Crystal; Symmetry; Case; Method; Remark; Result; observed
Al4PAs2Sb; Amm2; -; PBEsol; -; electron effective mass 0.21 m_e; -
GaScO3; R-3; uniaxial [11-20] strain of +1.5%; LDA; -; calculated smallest direct gap 4.295 eV; -
Pd3Nb2S8; Pbam; -2.25% biaxial strain in the (001) plane; r2SCANh; -; calculated smallest direct gap 1.462 eV; -
Li2TaNbO6; R-3; +3% biaxial strain in (0001), no Poisson relaxation; PBEsol; -; calculated smallest direct gap 2.695 eV; -
K2Na2H4SeS3; Cm; +4.5% shear strain between [100] and [010]; r²SCAN; doubtful; hole mass (harmonic mean over directions) 0.960 m_e; -
MgCdZn2S4; P3m1; uniaxial [0001] strain of -3%, laterally clamped; PET-OMAD-S (machine-learned potential); -; "energy relative to the unstrained cell 7.097 meV/atom; uniaxial stress, positive in tension -3.597 GPa"; -
ScIn2AlN4; C2; -; PET-OMat-S (machine-learned potential); -; formation energy -0.54 eV/atom; -
Ti; Fm-3m; -; PBEsol; -; "density of states within about 0.2 eV of the Fermi level 1.656 states/eV per atom; mean Fermi velocity 3.553 10⁵ m/s"; -
MoS2 (moly disulfide); -; ultrathin sheet; PET-OMat-S (machine-learned potential); without LO-TO splitting; highest zone-center phonon 460 cm-1; -
Ge3SiO8; C2/m; uniaxial [001] strain of -2.4%; HSE06@PBE; -; calculated band gap 4.40 eV; -
CuAlO2 (copper aluminum dioxide); P4mm; -; AM05; doubtful; volume 10.4 Å³/atom; CuAlO2 (R-3m): volume = 10.04 Å³/atom (diffraction)
WO3 (tungstia); P4/nmm; (001) biaxial strain, ε = -2%; r²SCAN; doubtful; electron effective mass 0.28 m_e; unstrained WO3 (P21/c): electron mass = 0.9 m_e (298 K, approximate value)